Simulation summary

Crystal & Symmetry & System & Theory & Remark & Result & measured \\
\hline
V2CrB6 & P6/mmm & - & GGA-PBEsol & - & length of lattice vector a 5.138 Å; length of lattice vector c 2.990 Å; density 5.313 g/cc; average distance from each atom to its closest neighbor 1.896 Å & - \\
TiMoTaC3 & P3m1 & - & r2SCAN meta-GGA & - & length of lattice vector a 3.105 Å; length of lattice vector c 7.593 Å; density 9.450 g/cc; average distance from each atom to its closest neighbor 2.187 Å; minimum first-shell distance around Mo 2.187 Å; maximum first-shell bond length around molybdenum 2.202 Å & - \\
orthorhombic Ca2Ir2Al & Immm & - & r2SCAN meta-GGA & - & length of lattice vector a 3.962 Å; b-axis length 5.702 Å; length of lattice vector c 9.072 Å; density 7.966 g/cc; average distance from each atom to its closest neighbor 2.712 Å & - \\
orthorhombic AgCuHgGeSe4 & Ama2 & ε_[100] = -1.2%, uniaxial & r2SCAN meta-GGA & - & length of lattice vector a 8.541 Å; b-axis length 8.262 Å; length of lattice vector c 11.39 Å; density 6.282 g/cc; average distance from each atom to its closest neighbor 2.443 Å; minimum first-shell distance around Hg 2.569 Å & - \\
rhombohedral Ge3Sn4C3 & R3m & - & r2SCAN meta-GGA & - & length of lattice vector a 3.325 Å; length of lattice vector c 60.40 Å; density 6.279 g/cc; average distance from each atom to its closest neighbor 2.203 Å; minimum first-shell distance around Sn 2.185 Å; maximum first-shell bond length around tin 3.325 Å & - \\
pyrochlore La2Zr2O7 & - & - & HSE06 hybrid DFT & - & length of lattice vector a 10.78 Å; density 6.063 g/cc; average distance from each atom to its closest neighbor 2.163 Å & a = 10.807 Å (polycrystal, X-ray diffraction), density = 6 g/cm³ (pyrochlore, theoretical density from XRD lattice parameter, X-ray diffraction) \\
HfZrSnTe6 & P3m1 & +0.8% biaxial strain in the (11-20) plane & r2SCAN+rVV10 & - & length of lattice vector a 4.049 Å; length of lattice vector c 20.50 Å; density 6.619 g/cc; average distance from each atom to its closest neighbor 2.914 Å; minimum first-shell distance around Zr 2.915 Å; maximum first-shell bond length around zirconium 2.925 Å & - \\
monoclinic ordered TaPtSi0.5Ge0.5 & Pm & - & r2SCAN meta-GGA & - & length of lattice vector a 4.208 Å; b-axis length 3.513 Å; length of lattice vector c 6.541 Å; density 14.94 g/cc; average distance from each atom to its closest neighbor 2.524 Å; angle β between the conventional lattice vectors a and c 101.3 deg & - \\
monoclinic FeAg2CuO4 & P2/m & - & GGA-PBEsol & - & length of lattice vector a 5.317 Å; b-axis length 2.841 Å; length of lattice vector c 6.374 Å; density 7.227 g/cc; average distance from each atom to its closest neighbor 1.940 Å; angle β between the conventional lattice vectors a and c 107.7 deg & - \\
Cu9In4 & P-43m & at 10 GPa & GGA-PBEsol & - & length of lattice vector a 8.846 Å; density 9.895 g/cc; average distance from each atom to its closest neighbor 2.494 Å; minimum first-shell distance around Cu 2.428 Å; maximum first-shell bond length around copper 3.146 Å; ΔV/V -6.512 % & Cu9In4 (cubic, P-43m) at ambient pressure: a = 9.097 Å \\
tetragonal Nb3MoRu2 & P4/mmm & (001) plane strained biaxially by +1% & r2SCAN meta-GGA & - & length of lattice vector a 3.220 Å; length of lattice vector c 9.430 Å; density 9.797 g/cc; average distance from each atom to its closest neighbor 2.742 Å; minimum first-shell distance around Mo 2.750 Å; maximum first-shell bond length around molybdenum 2.750 Å & - \\
orthorhombic FeIr2Co & Pmmn & (001) plane strained biaxially by +1% & GGA-PBEsol & - & length of lattice vector a 4.199 Å; b-axis length 5.364 Å; length of lattice vector c 4.399 Å; density 16.73 g/cc; average distance from each atom to its closest neighbor 2.533 Å; minimum first-shell distance around Fe 2.533 Å & - \\
rhombohedral InGa6N7 & R3m & - & r2SCAN meta-GGA & - & length of lattice vector a 3.232 Å; length of lattice vector c 55.73 Å; density 6.235 g/cc; average distance from each atom to its closest neighbor 1.955 Å; minimum first-shell distance around Ga 1.921 Å; maximum first-shell bond length around gallium 1.973 Å & - \\
hexagonal La6InSn2 & P-62m & - & r2SCAN meta-GGA & - & length of lattice vector a 8.758 Å; length of lattice vector c 4.601 Å; density 6.442 g/cc; average distance from each atom to its closest neighbor 3.325 Å & - \\
tetragonal Mo2Co & I4/mcm & - & r2SCAN meta-GGA & - & length of lattice vector a 5.903 Å; length of lattice vector c 4.762 Å; density 10.04 g/cc; average distance from each atom to its closest neighbor 2.478 Å; minimum first-shell distance around Mo 2.527 Å; maximum first-shell bond length around molybdenum 3.152 Å & - \\
MnFeCo3Ni3 & P4mm & +1.2% biaxial strain in the (001) plane & GGA-PBEsol & - & length of lattice vector a 3.527 Å; length of lattice vector c 6.866 Å; density 9.014 g/cc; average distance from each atom to its closest neighbor 2.445 Å; minimum first-shell distance around Mn 2.464 Å; maximum first-shell bond length around manganese 2.494 Å & - \\
tetragonal Ti5Cu3 & P4/mmm & - & GGA-PBEsol & - & length of lattice vector a 2.873 Å; length of lattice vector c 14.15 Å; density 6.114 g/cc; average distance from each atom to its closest neighbor 2.666 Å & - \\
cubic Mn8N & Fm-3m & - & GGA-PBEsol & doubtful & length of lattice vector a 7.134 Å; density 8.296 g/cc; average distance from each atom to its closest neighbor 2.012 Å & - \\
triclinic C12H4I4O2S4 & P-1 & pressurized to 2 GPa & r2SCAN+rVV10 & - & length of lattice vector a 6.645 Å; b-axis length 7.125 Å; length of lattice vector c 9.508 Å; density 3.461 g/cc; average distance from each atom to its closest neighbor 1.425 Å; minimum first-shell distance around H 1.079 Å & C12H4I4O2S4 (P-1): a = 7.1, b = 7.729, c = 9.751 Å (single crystal, 300 K, synchrotron single-crystal X-ray diffraction, on the paper's own axes) \\
Mo2Al3 & I4/mmm & at 6 GPa & r2SCAN meta-GGA & - & length of lattice vector a 3.280 Å; length of lattice vector c 13.68 Å; density 6.159 g/cc; average distance from each atom to its closest neighbor 2.625 Å; minimum first-shell distance around Mo 2.550 Å; maximum first-shell bond length around molybdenum 2.873 Å & - \\
orthorhombic V2Pt3 & Immm & - & r2SCAN meta-GGA & - & length of lattice vector a 2.710 Å; b-axis length 3.826 Å; length of lattice vector c 13.82 Å; density 15.92 g/cc; average distance from each atom to its closest neighbor 2.663 Å; minimum first-shell distance around Pt 2.656 Å & - \\
pseudowollastonite-type SrSiO3 & - & ε_[010] = -1.2%, uniaxial & r2SCAN meta-GGA & - & length of lattice vector a 12.39 Å; b-axis length 7.072 Å; length of lattice vector c 10.96 Å; density 3.655 g/cc; average distance from each atom to its closest neighbor 1.782 Å; minimum first-shell distance around Sr 2.442 Å & SrSiO3 (C2/c): a = 12.305, b = 7.129, c = 10.861 Å (single crystal, single-crystal diffraction, on the paper's own axes); unstrained SrSiO3 (monoclinic, C2/c): density = 3.65 g/cm³ \\
rhombohedral Al5N3PAs & R3m & pressurized to 15 GPa & r2SCAN meta-GGA & - & length of lattice vector a 3.027 Å; length of lattice vector c 47.01 Å; density 3.777 g/cc; average distance from each atom to its closest neighbor 1.998 Å; minimum first-shell distance around P 2.229 Å; maximum first-shell bond length around phosphorus 2.399 Å & - \\
trigonal GeSb4S7 & P-3m1 & - & r2SCAN+rVV10 & - & length of lattice vector a 3.875 Å; length of lattice vector c 21.67 Å; density 4.621 g/cc; average distance from each atom to its closest neighbor 2.688 Å & - \\